At the DFT-PBEsol level, SrY3Mg4 in P4/mmm (remark: without LO-TO splitting) shows a highest optical phonon frequency at Γ of 216 cm^-1.
At the PBEsol+SOC level, Mn3PtN in P-4m2 shows a D(E) averaged from about 0.4 eV below to about 0.4 eV above EF of 0.819 states/eV per atom, a maximum spin magnetic moment on a single atom of 2.796 Bohr magnetons and a maximum absolute m_orb over all atomic sites of 0.045 Bohr magnetons.
According to hybrid DFT (HSE06), W2B in I4/mcm (at 9 GPa) has a theoretical band gap of 0.00 eV. In experiments on W2B (I4/mcm) at ambient pressure, the band gap is 0 eV (a metal, no gap).
At the B3PW91 level, Sn2CdO3 in P21/m (remark: doubtful) shows a theoretical minimum direct band gap of 1.151 eV.
At the PBEsol+SOC level, CrTe2 (chromium ditelluride) in Pnnm (+0.5% (001) biaxial strain) (remark: not the ground state) shows a total magnetic moment per atom of 0.00 Bohr magnetons per atom. Measurements on unstrained CrTe2 (P-3m1) find a saturation moment per atom of 0.7 μB (magnetisation).
At the PET-OMat-S (machine-learned potential) level, AgCu8 in I4/mmm (remark: without LO-TO splitting) shows a highest optical phonon frequency at Γ of 242 cm^-1.
At the DFT (LDA) level, Ba2MgSe2F2 in P-4m2 (with the lattice vectors of Ba2CdSe2F2) shows a theoretical band gap of 2.31 eV.
According to HISS, Ag2UF6 in P-62m has a volume per atom of 14.1 A^3/atom.
At the PET-OMAD-S (machine-learned potential) level, Ga8In4AsPSb10 in Cm shows a Debye temperature (elastic) of 220.3 K.
At the DFT-PBEsol level, SrSO3 (strontium sulphite) in P21/m shows a volume per atom of 13.9 A^3/atom.
At the rVV10 level, C6H4F4Br2Bi2 in P-1 shows a min. optical phonon freq. at Γ (imag. as negative) of 26.18 cm^-1.
According to BLYP, Pd2InTe in P-6m2 has a second-order elastic constant C13 of 64.98 GPa, a second-order elastic constant C33 of 95.13 GPa, a second-order elastic constant C44 of 39.44 GPa, a ν (Hill average) of 0.363, a longitudinal wave velocity of the polycrystalline aggregate of 3.630 km/s and a polycrystalline shear wave velocity of 1.682 km/s.
At the DFT (r2SCAN) level, Fr4HgP2 in R-3m shows a hole effective mass (harmonic mean over directions) of 1.003 m_e, a Hill shear modulus of 5.95 GPa, a polycrystalline Young's modulus (Hill) of 15.59 GPa, a second-order elastic constant C11 of 22.79 GPa and a second-order elastic constant C12 of 10.15 GPa.
According to DFT-PBEsol, MnFe2Pd2Ni7 in Pmm2 has a longest Pd–X distance (X = first-shell neighbor) of 2.586 Å.
According to OFR2, Sc4CoAu2Ga in R-3m has a D(E) averaged from about 0.2 eV below to about 0.2 eV above EF of 0.644 states/eV per atom.
According to hybrid DFT (HSE06), NaSb3O4Br2 in Amm2 has a theoretical minimum direct band gap of 3.427 eV and a hole effective mass (harmonic mean over directions) of 0.962 m_e.
At the r2SCAN+D3(BJ) level, PdTe2Br6 in P-1 (remark: doubtful) shows a hole effective mass (harmonic mean over directions) of 1.744 m_e.
At the DFT (r2SCAN) level, CdPb4S5 in I4/mmm (-1% uniaxial strain along [100]) shows a hole effective mass (harmonic mean over directions) of 0.251 m_e, a strain energy Es of 0.560 meV/atom and a uniaxial stress σ (positive in tension) of -0.633 GPa.
According to r2SCAN+SOC, LaPdSb in P63/mmc has a D(E) averaged from about 0.4 eV below to about 0.4 eV above EF of 0.382 states/eV per atom.
At the DFT (LDA) level, PtNi4Al5 in P4/m (remark: doubtful: it includes the strain energy of another functional's geometry) shows a formation enthalpy of -0.76 eV/atom.
At the optB86b-vdW level, Pd2Si (dipalladium silicide) in P63/mmc shows a D(E) averaged from about 0.2 eV below to about 0.2 eV above EF of 0.454 states/eV per atom.
According to DFT-PBEsol, Pd5SnPb in P4/mmm (under uniaxial strain of +1% in the [001] direction, other dimensions fixed) has a D(E) averaged from about 0.2 eV below to about 0.2 eV above EF of 0.249 states/eV per atom, a strain energy Es of 0.929 meV/atom and a uniaxial stress σ (positive in tension) of 1.871 GPa.
At the DFT (r2SCAN) level, MnFePt2Ni4 in Pmm2 (-1.6% (001) biaxial strain) shows a theoretical band gap of 0.00 eV.
According to rVV10, C14H12F4Br2N2 in P21/c has a B0 of 13 GPa.